{"compound": "Mg2Sr3 (101) surface", "space_group": "P4/mmm, #123", "system": "film 12.3 angstroms in thickness", "method": "r2SCAN+SOC", "surface energy per unit area [J/m^2]": 0.53}
{"compound": "Ga3AuSc4", "space_group": "Pmm2, #25", "system": "neutral vacancy on the scandium sublattice (next to 1 Au and 6 Ga), supercell of 32 atoms", "method": "DFT (r2SCAN)", "mean outward NN displacement Δr around the defect [Å]": -0.081, "displacement d_max of the most displaced host atom [Å]": 0.181}
{"compound": "Cu3Au2 (0001) surface", "space_group": "R-3m, #166", "system": "film 14.3 angstroms in thickness", "method": "DFT (PBEsol)", "surface energy per unit area [J/m^2]": 1.42, "lab value": "Cu0.6Au0.4 (alloy): mean surface energy 0.93 J/m² (1123 K)"}
{"compound": "Al3GaIn2P6", "space_group": "Pm, #6", "system": "germanium atom occupying an indium lattice site (site 2 of 2), sublattice concentration 1/4", "method": "PET-OMat-S (machine-learned potential)", "substitution energy [eV]": 0.74}
{"compound": "AuCu4", "space_group": "Immm", "system": "neutral Cu vacancy (next to 4 Au and 8 Cu), 35-atom cell, Cu-rich", "method": "hybrid DFT (HSE06)", "remark": "doubtful: it includes the strain energy of another functional's geometry", "energy of formation [eV]": 0.73}
{"compound": "Co2PtNiCu4", "space_group": "P3m1", "system": "(11-20) surface, 6.4 Å film", "method": "DFT (PBEsol)", "density of states within about 0.2 eV of the Fermi energy [states/eV per atom]": 1.029, "spin polarization near the Fermi level [%]": -53.04, "largest atomic spin magnetic moment [Bohr magnetons]": 1.831}
{"compound": "β-MoB2", "space_group": "R-3m", "system": "In substituting for Mo, 12.5% In", "method": "r2SCAN+SOC", "density of states within about 0.4 eV of the Fermi energy [states/eV per atom]": 0.224}
{"compound": "InGa4AlSb6", "space_group": "Cm", "system": "(010) surface, 19.6 Å film", "method": "PET-MAD-S 1.6 (machine-learned potential)", "surface energy per unit area [J/m^2]": 0.48}
{"compound": "GeSeTe", "space_group": "C2/m, #12", "system": "2D form, thickness 1 layer", "method": "r2SCAN+D3(BJ)+SOC", "theoretical energy band gap [eV]": 0.00}
{"compound": "Zn2Hg4Se3Te3", "space_group": "Pm, #6", "system": "arsenic atom occupying a tellurium lattice site (next to 4 Hg), sublattice concentration 1/6", "method": "DFT (PBEsol)", "remark": "doubtful", "total spin magnetic moment of the cell [Bohr magnetons]": 0.410, "largest atomic spin magnetic moment [Bohr magnetons]": 0.072}
{"compound": "YZr5In6", "space_group": "Immm", "system": "(001) surface, 20.0 Å film", "method": "SevenNet-l3i5 (machine-learned potential)", "surface energy per unit area [J/m^2]": 1.06}
{"compound": "NbCaB4 (11-20) surface", "space_group": "P6/mmm, #191", "system": "film 7.7 angstroms in thickness", "method": "HSE12s", "vacuum work function [eV]": 3.52}
{"compound": "AlNi4 (001) surface", "space_group": "Imma, #74", "system": "film 17.8 angstroms in thickness", "method": "DFT (r2SCAN)", "mean NN distance [Å]": 2.356, "vertical distance between the film's topmost and bottommost nuclei [Å]": 16.53, "shortest interatomic contact [Å]": 2.275}
{"compound": "WCoSrBaO6", "space_group": "F-43m, #216", "system": "neutral vacancy on the tungsten sublattice, supercell of 40 atoms", "method": "hybrid DFT (HSE06)", "remark": "not the ground state", "total spin magnetic moment of the cell [Bohr magnetons]": 12, "largest atomic spin magnetic moment [Bohr magnetons]": 2.737}
{"compound": "L12 Mn3Ge", "space_group": "Pm-3m", "system": "Cd substituting for Mn, 1 in 24", "method": "DFT (r2SCAN)", "density of states within about 0.4 eV of the Fermi energy [states/eV per atom]": 0.750, "spin polarization near the Fermi level [%]": -28.26, "total spin magnetic moment of the cell [Bohr magnetons]": 71.01, "largest atomic spin magnetic moment [Bohr magnetons]": 3.361}
{"compound": "GaRbPH (11-20) surface", "space_group": "P3m1, #156", "system": "film 7.9 angstroms in thickness", "method": "HISS", "theoretical smallest direct gap [eV]": 2.585}
{"compound": "SrCuAs", "space_group": "P4/nmm", "method": "mBEEF", "theoretical energy band gap [eV]": 0.00}
{"compound": "La2CaP", "space_group": "R-3m, #166", "method": "rMS-RPBEl", "remark": "doubtful: it includes the strain energy of another functional's geometry", "formation energy [eV/atom]": -0.76}
{"compound": "triclinic WCuO4", "method": "LDA+U", "remark": "not the ground state", "largest atomic spin magnetic moment [Bohr magnetons]": 0.000, "lab value": "ordered moment 0.67 μB (for Cu)"}
{"compound": "InZnAgTe3", "space_group": "Cm, #8", "method": "DFT (r2SCAN)", "formation energy [eV/atom]": -0.42}
{"compound": "PbCl3", "space_group": "Fm-3m", "method": "DFT-LDA", "formation energy [eV/atom]": -0.88}
{"compound": "rock-salt NbC", "space_group": "Fm-3m", "method": "DFT-LDA", "density of states within about 0.4 eV of the Fermi energy [states/eV per atom]": 0.357}
{"compound": "AuCaAs (11-20) surface", "space_group": "P-6m2, #187", "system": "film 6.5 angstroms in thickness", "method": "rev-vdW-DF2", "remark": "doubtful", "vacuum work function [eV]": 3.98}
{"compound": "TiMo2S5Se", "space_group": "Cm", "system": "sheet, 2 layers", "method": "r2SCAN+D3(BJ)", "remark": "doubtful", "ionization potential [eV]": 6.09}
{"compound": "W7Ta", "space_group": "P-4m2, #115", "system": "neutral vacancy on the tungsten sublattice (site 3 of 3), supercell of 32 atoms", "method": "hybrid DFT (HSE06)", "density of states within about 0.4 eV of the Fermi energy [states/eV per atom]": 0.454}
{"compound": "Ga5InP6", "space_group": "Pmm2, #25", "system": "neutral vacancy on the phosphorus sublattice (site 1 of 4), supercell of 24 atoms", "method": "r2SCAN0", "theoretical energy separation between the highest filled and lowest empty states [eV]": 0.000}
{"compound": "YLaS3 (010) surface", "space_group": "P21/m, #11", "system": "film 11.9 angstroms in thickness", "method": "hybrid DFT (HSE06)", "electron affinity χ [eV]": 3.50}
{"compound": "La3In5", "space_group": "Cmcm", "system": "Ge substituting for In (site 3 of 3), 1 in 20", "method": "r2SCAN+SOC", "remark": "doubtful: it includes the strain energy of another functional's geometry", "substitution energy [eV]": -0.36}
{"compound": "ZnCuHf4", "space_group": "P4/mmm, #123", "method": "MACE-MPA-0 (machine-learned potential)", "bulk modulus [GPa]": 117}
{"compound": "AlGa2In3As6", "space_group": "Pm, #6", "system": "neutral antisite arsenic on the gallium sublattice (site 1 of 2), 24-atom simulation cell, with respect to the elemental phases", "method": "hybrid DFT (HSE06)", "remark": "doubtful: it includes the strain energy of another functional's geometry", "energy of formation [eV]": 2.21}
{"compound": "LiFePO4", "space_group": "Cmcm", "system": "Cr substituting for Fe, 1 in 4", "method": "r2SCAN+rVV10", "total spin magnetic moment of the cell [Bohr magnetons]": 16, "largest atomic spin magnetic moment [Bohr magnetons]": 3.560}
{"compound": "AuTiZr2", "space_group": "P4/mmm, #123", "system": "neutral vacancy on the titanium sublattice, 32-atom simulation cell, with respect to the elemental phases", "method": "DFT (PBEsol)", "energy of formation [eV]": 2.40}